First-principles data

crystal, symmetry, system, functional, V/N [Å^3/atom], experiment
PbHgS2, R3m, -, rev-vdW-DF2, 27, -
rutile NiF2, P42/mnm, +1.2% biaxial strain in the (001) plane, GGA-PBEsol, 11, unstrained NiF2 (P42/mnm): volume = 11.12 Å³/atom (diffraction)